Computed values

| compound | space group | case | method | remark | result | experiment |
|---|---|---|---|---|---|---|
| rhombohedral Hf₂CoCuGe₂ | R3m, rhombohedral | - | DFT (PBEsol) | - | shear modulus (Hill average) 82.21 GPa; Young's modulus (Hill average) 208.3 GPa; elastic constant C11 262.3 GPa; elastic constant C12 94.05 GPa; elastic constant C13 93.15 GPa | - |
| B1 KF | - | (001) surface, 10.8 Å thin film | HSE06@PBE | - | calculated band gap 7.10 eV | bulk KF (Fm-3m): band gap 11.0 eV |
| orthorhombic Fe₃Co | Cmmm, orthorhombic | (010) surface, 7.9 Å thin film | EAM (force field) | - | surface energy 1.60 J/m² | - |
| Al2O3 | Pnnm | - | MACE-MPA-0 (machine-learned potential) | - | volume 13.9 Å³ per atom | Al2O3 (R-3c): volume 8.50 Å³/atom (diffraction) |
| NiFe | - | (001) surface slab, approximately 9 Å in thickness, {10-10}-oriented with respect to the parent hexagonal axes | DFT (r2SCAN) | - | net moment 1.81 μB per atom | - |
| Pt2Si | I4/mmm | (101) surface, 6.6 Å film | DFT (PBEsol) | - | surface energy 1.49 J/m² | - |
| TaB | - | (001) surface slab, ~8 Å thick | BLYP | - | density of states within about 0.2 eV of the Fermi level 0.256 states/eV per atom | - |
| hexagonal MoSiC₂ | P6₃mc, hexagonal | (10-10) surface, 10.7 Å thin film | DFT (PBEsol) | - | calculated band gap 0.00 eV | - |
| orthorhombic Ti₂SiGe | Pmmm, orthorhombic | - | DFT (PBE) | - | density of states within about 0.4 eV of the Fermi level 0.630 states/eV per atom | - |
| hexagonal La2O3 | P-3m1 | (0001) surface, 12.4 Å film | DFT (PBE) | - | electron affinity 1.53 eV | La2O3 (P-3m1): electron affinity 1.9 eV |
| monoclinic Ga₇AlP₃As₅ | Pm, monoclinic | - | DFT (r2SCAN) | doubtful: it includes the strain energy of another functional's geometry | energy of formation -0.49 eV per atom | - |
| Ta2NbSi6 | C222 | (001) surface, 6.6 Å film | DFT (PBEsol) | - | density of states within about 0.2 eV of the Fermi level 0.860 states/eV per atom | - |